Compound & Symmetry & System & Functional & Remark & ΔH$_{f}$ [eV/atom] & measured \\
\hline
B2 YMg & - & - & SCAN & - & -0.1 & formation enthalpy -25.2 kJ/mol (powder) \\
V5Si3 & I4/mcm & on the r2SCAN structure & RPA & - & -0.6 & formation enthalpy -110.4 kcal/mol (298 K) \\
Na2Be4(B2O5)(BO3)2 & P1 & - & RPBE & - & -2.4 & - \\
KSb & P2$_{1}$/c, no. 14 & - & r²SCAN+rVV10 & - & -0.6 & formation enthalpy -83 kJ/mol (298 K, thermochemical tables) \\
mercuric sulfate & Pmn2$_{1}$, no. 31 & - & rev-vdW-DF2 & - & -1.1 & formation enthalpy -704.2 kJ/mol, or -1.216 eV/atom (orthorhombic, 298 K) \\
MgFe2O4 & Imma & - & RPBE & - & -1.6 & MgFe2O4 (α, cubic, Fd-3m): formation enthalpy -1428 kJ/mol \\
Cu2Sb-type dimanganese antimonide & - & based on the r2SCAN crystal structure & RPA & from α-Mn & -0.2 & formation enthalpy -27 kJ/mol (give or take 0.015, at 298 K, by direct synthesis calorimetry) \\
cerium tritelluride & Cmcm, no. 63 & - & vdW-DF-cx & - & -1.0 & - \\